AgCuAl2S4 (space group No. 121); PBEsol; direction-averaged hole mass m_h (harmonic mean) 0.541 m_0
ZnGa2SnN4 (space group No. 6); r2SCAN; direction-averaged hole mass m_h (harmonic mean) 0.342 m_0; polycrystalline shear modulus in the Voigt-Reuss-Hill approximation 87.25 GPa; Young's modulus (Voigt–Reuss–Hill average) 223.5 GPa; Poisson's ratio ν_H in the Hill approximation 0.281; isotropic aggregate V_P 6.720 km s⁻¹
SrZrBiSbO8 (space group No. 8); PBEsol; direction-averaged hole mass m_h (harmonic mean) 2.569 m_0
double perovskite Sr2NiWO6 (space group No. 87), uniaxial strain ∥ [001]: -2%; mBJ; direction-averaged hole mass m_h (harmonic mean) 0.738 m_0; maximum local spin moment 1.796 μB; vs experiment: unstrained Sr2NiWO6 (tetragonal B-site ordered double perovskite, I4/m): ordered moment = 1.9 μB (for Ni, 1.5 K, neutron powder diffraction)